Formula; Symmetry; System; Method; Result; observed
tetragonal Tl₂BiCuCl₆; No. 107; -; r2SCAN+rVV10 shifted to the HSE06 gap; "theoretical optical absorption onset relative to Eg 0.97 eV; lowest photon energy with direct absorption coefficient α_dir ≥ 10 μm⁻¹ 3.08 eV; coefficient of direct absorption for 589 nm light 0.00 per μm; ideal solar cell efficiency η (thickness L = 0.5 μm, direct absorption) 2.7 %"; -
tetragonal Sc₂WIr₅B₂; No. 127; -; DFT (r2SCAN); "average Sc Bader charge 1.71 e; average W Bader charge 1.09 e; average Ir Bader charge -0.89 e; average B Bader charge -0.04 e"; -
tetragonal YRh₂Al₉; No. 141; -; DFT (r2SCAN); "zz component of the Y electric-field-gradient tensor in its principal axis system -2.70 ×10²¹ V/m²; electric field gradient asymmetry η at the yttrium nucleus 0.00; zz component of the Rh electric-field-gradient tensor in its principal axis system 3.94 ×10²¹ V/m²; electric field gradient asymmetry η at the rhodium nucleus 0.24"; -
monoclinic Ba₂BiTaO₆; No. 12; -; DFT (r2SCAN); r2SCAN band gap without spin-orbit coupling 2.84 eV; Ba2BiTaO6 (R-3): band gap 3.2 eV (film, 40 nm, optical absorption)
orthorhombic Li₇B₁₈Cl; No. 38; -; r2SCAN + SOC; "spin-orbit-induced spin splitting in the valence band 0.00 meV; CB spin splitting 0.00 meV"; -
monoclinic C₁₅H₁₁N₃O₄S; No. 4; -; r2SCAN+rVV10; "average C Bader charge 0.10 e; average H Bader charge 0.13 e; average O Bader charge -0.94 e; average N Bader charge -0.78 e; average S Bader charge 3.19 e"; -
URu4B4; I41/acd; 99Ru Mössbauer spectrum; DFT (r2SCAN); "Ru isomer shift δ (vs. Ru metal) -0.21 mm/s; Ru Mössbauer quadrupole coupling constant e²qQ -0.35 mm/s; zz component of the Ru electric-field-gradient tensor in its principal axis system -4.46 ×10²¹ V/m²; electric field gradient asymmetry η at the ruthenium nucleus 0.89"; -
tetragonal BaMgIrGa₂; No. 123; -; DFT (r2SCAN); "mean Bader basin volume V_Bader of Ba 29.5 Å³; mean Bader basin volume V_Bader of Mg 9.0 Å³; mean Bader basin volume V_Bader of Ir 35.3 Å³; mean Bader basin volume V_Bader of Ga 22.3 Å³"; -